Computed values

At the PBEsol level, Na3BO3 (trisodium borate) in P2_1/c, monoclinic shows a V/N of 12.0 A^3/atom. In the lab, Na3BO3 (P21/c) shows a volume of 12.18 Å³/atom (diffraction).
At the r2SCAN level, GaH2I2N in P2_12_12_1, orthorhombic shows a V/N of 25.7 A^3/atom.
According to r2SCAN, BiNTh in P4/nmm, tetragonal has a V/N of 24.2 A^3/atom.
At the HSE06 level, CaGaN in P4/nmm, tetragonal shows a V/N of 16.0 A^3/atom. Measurements on it find a volume of 16.05 Å³/atom (diffraction).